Simulation summary

[DFT-r2SCAN] K5AuO2S in P4/mmm: computed energy band gap = 1.73 eV
[MACE-MPA-0 (machine-learned potential)] LiAgB₂Se₄ in I4̄: heat of formation = -0.31 eV per atom
[AM05] TiAl₅ in P6₃22: average DOS within approximately ±0.4 eV of the Fermi level = 0.751 states/eV per atom, maximum site-projected spin moment = 0.000 μB
[DFT-PBEsol] SnTiS₂Se₂ in C2: atomic volume = 29.3 Å³/atom
[DFT-PBEsol] ordered Ga₀.₇₅Al₀.₂₅P₀.₅Sb₀.₅ in R3m, +2.4% uniaxial strain along [11-20], other dimensions held: wavenumber of the lowest-lying optical phonon at the Brillouin zone centre (negative if imaginary) = 39.65 cm-1
[DFT-PBEsol] MgMnPt₂ in Pmmm, at 1.5 GPa: computed energy band gap = 0.00 eV
[B1WC] InSb₃SeTe₅ in Pm: computed energy band gap = 0.50 eV
[rVV10] HgSbO₂F in P2₁/m, on the lattice of CdSbO2F: wavenumber of the lowest-lying optical phonon at the Brillouin zone centre (negative if imaginary) = 48.72 cm-1
[DFT-r2SCAN] Sr4Ir2Pt2CN3 in Fmmm (remark: doubtful: the cell and its end members may not have kept one structure): excess enthalpy over a mechanical mixture of Pmmm Sr₂IrPtN₂ and Pmmm Sr₂IrPtC₂ = -47.24 meV per atom
[optB88-vdW] ordered PbS₀.₈Se₀.₂ in R3m (remark: doubtful: it includes the strain energy of another functional's geometry): heat of formation = -0.55 eV per atom
[MACE-MPA-0 (machine-learned potential)] ordered Ga₀.₅Al₀.₅P₀.₅Sb₀.₅ in I2₁2₁2₁: G_Hill = 33.05 GPa, Young's modulus (Voigt–Reuss–Hill average) = 84.97 GPa, Poisson's ratio (Voigt–Reuss–Hill average) = 0.285, Vickers hardness H_V from an empirical formula = 4.991 GPa, aggregate compressional wave velocity V_P = 5.143 km/s, S-wave velocity of the polycrystalline material = 2.818 km/s
[DFT-PBEsol] pyrite-type SnO2 in Pa-3: Poisson's ratio (Voigt–Reuss–Hill average) = 0.286, aggregate compressional wave velocity V_P = 6.865 km/s, S-wave velocity of the polycrystalline material = 3.755 km/s, Debye temperature (elastic) = 557.8 K [measured: SnO2 (P42/mnm): Poisson's ratio = 0.29 (single crystal, Voigt-Reuss-Hill average of ultrasonic elastic constants), longitudinal speed of sound = 6.91 km/s (polycrystal, ultrasonic), Debye temperature = 570 K; SnO2 (rutile, P42/mnm): transverse speed of sound = 3.75 km/s (polycrystal)]
[optB88-vdW] ZrSe₂I₂ in C2/m (remark: doubtful: it includes the strain energy of another functional's geometry): heat of formation = -1.12 eV per atom
[PET-OMAD-S+D3(BJ) (machine-learned potential)] Br₄ICl₃ in Imm2: bulk modulus B_0 = 13 GPa
[DFT-r2SCAN] AuLi in P213: atomic volume = 15.3 Å³/atom
[DFT-HSE06] AuAlS2 in C2/c, -1.5% biaxial strain in the (001) plane: computed E_g^dir = 2.058 eV
[MACE-MPA-0 (machine-learned potential)] Sc₂TiRh₃ in Cmmm: G_Hill = 47.89 GPa, Young's modulus (Voigt–Reuss–Hill average) = 129.4 GPa, Poisson's ratio (Voigt–Reuss–Hill average) = 0.351, aggregate compressional wave velocity V_P = 5.226 km/s, S-wave velocity of the polycrystalline material = 2.505 km/s, Debye temperature (elastic) = 331.5 K
[DFT-r2SCAN] LiCo2GaSe4 in I-42m: wavenumber of the lowest-lying optical phonon at the Brillouin zone centre (negative if imaginary) = 85.95 cm-1
[DFT-PBEsol] rhombohedral potassium niobium oxide in R3m, +1.5% shear strain between [11-20] and [1-100]: static relative permittivity = 46.3 [measured: unstrained KNbO3 (Amm2): static permittivity = 1000 (component associated with r42)]
[DFT-r2SCAN] Mn2CoSn in F-43m: wavenumber of the lowest-lying optical phonon at the Brillouin zone centre (negative if imaginary) = 142.2 cm-1
[r2SCAN+D3(BJ)-ATM] Zn3SSeTe in Cm: computed energy band gap = 1.67 eV
[MACE-MPA-0 (machine-learned potential)] MgGa2O4 in Cmcm: G_Hill = 78.68 GPa, Young's modulus (Voigt–Reuss–Hill average) = 205.1 GPa, Poisson's ratio (Voigt–Reuss–Hill average) = 0.303, aggregate compressional wave velocity V_P = 7.078 km/s, S-wave velocity of the polycrystalline material = 3.759 km/s, Debye temperature (elastic) = 586.4 K
[PET-MAD-S 1.6 (machine-learned potential)] CuAgSn in R-3m: wavenumber of the lowest-lying optical phonon at the Brillouin zone centre (negative if imaginary) = 35.26 cm-1
[DFT-r2SCAN] Li₂Cu in I4/mmm, on the lattice of Ag2Cu: wavenumber of the lowest-lying optical phonon at the Brillouin zone centre (negative if imaginary) = 246.8 cm-1